| crystal | space group | case | measured | theory | remark | volume [Å³/atom] |
|---|---|---|---|---|---|---|
| GeTi3O8 | Cmmm | - | - | rev-vdW-DF2 | - | 10.4 |
| PdPtRu2Si4 | Pm | - | - | DFT (PBE) | - | 14.3 |
| In4O4SeS | P-6m2 | (0001)-plane biaxial strain: -0.5% | - | DFT (r2SCAN) | - | 15.3 |
| Zr2S3Se | P3m1 | - | - | PET-OMat-S+D3(BJ) (machine-learned potential) | - | 22.5 |
| AgAsO3 | R3m | - | AgAsO3 (Pca21): volume 13.57 Å³/atom (diffraction) | rSCAN | - | 14.4 |
| CuPt-ordered In2AsSb | - | (11-20)-plane biaxial strain: -0.8% | - | DFT-LDA | - | 30.6 |
| Sc2Ba3O6 | I4/mmm | - | - | MACE-MPA-0 (machine-learned potential) | - | 17.3 |
| NiCo5Ti4 | P4/mmm | (110)-plane biaxial strain: +0.5% | - | PET-OMat-S (machine-learned potential) | - | 12.8 |
| GeSi3 | P-4m2 | (100)-plane biaxial strain: -3% | - | Tersoff (force field) | - | 19.8 |
| B1 CaO | - | under 6 GPa | CaO (Fm-3m) at ambient pressure: volume 13.92 Å³/atom (298 K, diffraction) | rigid-ion Morse (force field) | - | 13.0 |
| CdZn2S3 | I-4m2 | -2% biaxial strain in the (001) plane | - | Stillinger-Weber (force field) | - | 20.9 |
| Nb2SnBaO6 | P4/mmm | under 10 GPa | - | CHGNet 0.3.0 (machine-learned potential) | - | 13.4 |
| gamma-Ge3N4 | - | - | - | DFT (PBE) | - | 10.3 |
| ZnNaAs | P4/nmm | (001)-plane biaxial strain: +2.25% | - | DFT-LDA | - | 19.5 |
| Sr-åkermanite (Sr2MgSi2O7) | P-421m | - | volume 13.81 Å³/atom (293 K, diffraction) | DFT (PBEsol) | - | 13.8 |
| Ta2NbSi6 | C222 | +1.5% biaxial strain in the (001) plane | - | DFT (r2SCAN) | - | 14.8 |
| Zn6HgO7 | C2/m | - | - | DFT (PBE) | - | 11.2 |
| AuHg3 | Pm-3m | - | - | DFT (PBEsol) | - | 20.6 |
| Cu3Ir3W2 | P-4m2 | under 15 GPa | - | PET-OMat-S (machine-learned potential) | - | 13.3 |
| Ga2AlP2As | Imm2 | - | - | PET-MAD-S 1.6 (machine-learned potential) | - | 21.1 |
| TiZrSr2O6 | P4mm | - | - | rigid-ion Morse (force field) | doubtful | 13.3 |
| Al3CuPt | P3m1 | (0001)-plane biaxial strain: -1% | - | PET-OMAD-S (machine-learned potential) | - | 15.1 |
| BaLi4N2 | I41/amd | (110)-plane biaxial strain: -0.5% | - | DFT (PBEsol) | - | 14.6 |
| TaMo | Cmmm | - | - | SevenNet-l3i5 (machine-learned potential) | - | 17.0 |
| NiAs-type SnPt | - | ε_[1-100] = +1%, uniaxial | unstrained SnPt (P63/mmc): volume 19.91 Å³/atom (diffraction) | MACE-MPA-0 (machine-learned potential) | - | 21.0 |
| K2MgZrO4 | F-43m | - | - | MACE-MPA-0 (machine-learned potential) | - | 22.9 |
| TiZrPb2O6 | I4mm | - | - | MACE-MPA-0 (machine-learned potential) | - | 14.2 |
| diamond-cubic Ge | Fd-3m | - | volume 22.64 Å³/atom (298 K, diffraction) | MS2 | - | 22.8 |
| Ta2CdBa3O9 | P-3m1 | (0001)-plane biaxial strain: -0.75% | - | SevenNet-0 (machine-learned potential) | - | 14.9 |
| normal spinel Al2NiO4 | - | ε_[110] = +0.75%, uniaxial | - | PET-OMat-S (machine-learned potential) | - | 9.8 |
| NbGaO4 | Cmmm | - | NbGaO4 (C2): volume 12.59 Å³/atom (diffraction) | PET-OMat-S+D3(BJ) (machine-learned potential) | - | 11.2 |
| Ag2Pb2CTe | P-6m2 | - | - | DFT (PBEsol) | - | 23.2 |